At the the RPA on formation and cohesion (on PBEsol's orbitals) level, B2 OsAl shows a cohesive energy by the RPA of 6.00 eV per atom and a formation energy by the RPA of -0.35 eV per atom. In the lab, it shows a formation enthalpy of -77 kJ/mol (powder, direct synthesis calorimetry).

According to the RPA on formation and cohesion (on PBEsol's orbitals), TiVC$_{2}$ [R$\bar{3}$m] has a cohesive energy by the RPA of 6.55 eV per atom.